Simulation summary

| Crystal | Space group | System | experimental value | Theory | Remark | Result |
|---|---|---|---|---|---|---|
| hafnium(IV) silicate | No. 69 | using the TiSiO₄ cell parameters | - | DFT-PBEsol | - | mean distance to the nearest neighbour 1.675 Å; mean distance from the Hf site to its 4 nearest neighbours 1.871 Å |
| Ni₉Zn₃O₁₆ | No. 5 | - | - | PBE+U | - | formation energy -1.18 eV per atom |
| Li4TiCO6 | C2 | - | - | WC | - | calculated band gap 4.18 eV |
| nickel hexathiohypodiphosphate | No. 12 | -1% [100] uniaxial strain | unstrained NiPS3 (C2/m): band gap 1.6 eV | PBE+D3(BJ) | - | calculated smallest direct gap 0.714 eV |
| AgScSe₂ | No. 166 | - | - | MACE-MPA-0 (machine-learned potential) | - | volume 22.6 Å³ per atom |
| PdReTe₄ | No. 164 | under 1.5 GPa | - | rev-vdW-DF2 | - | volume 24.6 Å³ per atom |
| PdMn | No. 123 | - | - | revPBE | not the ground state | magnetic moment 2.20 μB per atom |
| In₂Al₃As₂Sb₃ | No. 8 | - | - | PET-OMat-S (machine-learned potential) | without LO-TO splitting | highest zone-center phonon 319 cm⁻¹ |